Simulation summary

MACE-MPA-0 (machine-learned potential) run on hcp lanthanum finished: volume per atom = 37.4 A^3/atom [expt.: La (Fm-3m): volume = 37.30 Å³/atom (diffraction)]
PBEsol run on ScTi2B6 in R-3m, rhombohedral finished: volume per atom = 8.8 A^3/atom